Calculated properties

compound & symmetry & case & theory & remark & calculated band gap [eV] & experimental value \\
\hline
NaLi$_{2}$CrO$_{4}$(100) surface & I$\bar{4}$2m & t$_{film}$ = 12.5 Å & HSE06 & - & 1.87 & - \\
CrMn$_{3}$Te$_{8}$ & R$\bar{3}$m & - & HSE06 & - & 0.00 & - \\
Mg$_{5}$Zn(110) surface & P4/mmm & t$_{film}$ = 8.9 Å & HSE06 & - & 0.00 & - \\
Sr$_{6}$ZrO$_{8}$ & Fm$\bar{3}$m & - & GW (G0W0@HSE06) & - & 5.87 & - \\
Co$_{2}$ZrGe$_{2}$(100) surface & I4/mmm & t$_{film}$ = 7.5 Å & HSE06 & - & 0.00 & - \\
Ga$_{2}$Al$_{2}$NP$_{3}$(010) surface & Cm & t$_{film}$ = 7.3 Å & HSE06 & - & 2.34 & - \\
Ti4Ni2P3 & Amm2 & (010) surface, 16.1 Å film & r2SCAN+rVV10 & - & 0.00 & - \\
ordered InAs$_{0.2}$Sb$_{0.8}$(11$\bar{2}$0) surface & R$\bar{3}$m & t$_{film}$ = 8.4 Å & HSE06 & - & 0.00 & - \\
monoclinic caesium tin chloride & - & - & HSE06 & - & 3.28 & optical gap = 3.33 eV (at room temperature, by UV-visible absorption spectroscopy, on a powder) \\
Rb$_{2}$PtH$_{6}$(110) surface & Fm$\bar{3}$m & t$_{film}$ = 6.0 Å & rVV10 & - & 4.00 & - \\
CeIr$_{2}$B$_{2}$C & I4/mmm & - & r²SCAN & - & 0.00 & - \\
Y$_{5}$SiSe$_{5}$(100) surface & C2/m & t$_{film}$ = 6.1 Å & HSE12 & - & 0.00 & - \\
HfPtAl(10$\bar{1}$0) surface & P$\bar{6}$2m & t$_{film}$ = 18.4 Å & HSE06 & - & 0.00 & - \\
Cs2PtF4Cl2 & I4/mmm & (100) surface, 10.4 Å film & r²SCAN & - & 2.20 & - \\
MoRh$_{2}$(001) surface & Pnma & t$_{film}$ = 16.4 Å & HSE06 & - & 0.00 & bulk MoRh2 (ε, hexagonal, P63/mmc): band gap = 0 eV (a metal, no gap) \\
RuPt$_{3}$(110) surface & P4/mmm & t$_{film}$ = 5.8 Å & PBEsol & - & 0.00 & - \\
MgY$_{2}$S$_{3}$ & - & (100)-oriented film, slab thickness ca. 8 Å, Miller indices {110} in the underlying cubic lattice, La substitution at the outermost Y positions & HISS & - & 0.00 & - \\
CdHg2ZnS4 & P3m1 & (11-20) surface, 4.0 Å film & HSE06 & - & 2.74 & - \\
Y4RuCu2Zn & R-3m & (11-20) surface, 7.3 Å film & r2SCAN+D3(BJ) & - & 0.00 & - \\
V$_{3}$Cr$_{2}$Ru(101) surface & P4/mmm & t$_{film}$ = 5.5 Å & HSE06 & - & 0.00 & - \\
MgSbSe$_{2}$I(100) surface & C2/m & t$_{film}$ = 6.6 Å & HSE06 & - & 1.58 & - \\
K2AuI3Br2 & P-1 & - & PBE0 & - & 1.26 & - \\
CsNa$_{2}$TaS$_{4}$ & I$\bar{4}$2m & - & r²SCAN & - & 2.93 & - \\
LaYBC2 & I4mm & (100) surface, 9.4 Å film & BEEF-vdW & - & 0.00 & - \\
Y$_{2}$InSn$_{2}$(100) surface & P4/mbm & t$_{film}$ = 15.4 Å & OFR2 & - & 0.00 & - \\
Ag$_{4}$SnSb & P4/mmm & - & r²SCAN & - & 0.00 & - \\
LiZrRhSn(110) surface & F$\bar{4}$3m & t$_{film}$ = 6.8 Å & PBEsol+DMFT & - & 0.00 & - \\
La$_{2}$NiTiO$_{6}$(11$\bar{2}$0) surface & R$\bar{3}$ & t$_{film}$ = 5.6 Å & HSE06 & not the ground state & 3.86 & - \\
LaZn$_{3}$Al(100) surface & I4mm & t$_{film}$ = 4.3 Å & vdW-DF-cx & - & 0.00 & - \\
NbGeTe$_{4}$ & Cmc2$_{1}$ & 2D slab, 1L & HSE12s & - & 0.00 & - \\
Ni2AuIn4 & - & (10-11) film, about 7 Å thick (on the ordered crystal's own axes) & HSE06 & - & 0.00 & - \\
Hf$_{3}$O(11$\bar{2}$0) surface & P6$_{3}$22 & t$_{film}$ = 8.3 Å & HISS & - & 0.00 & - \\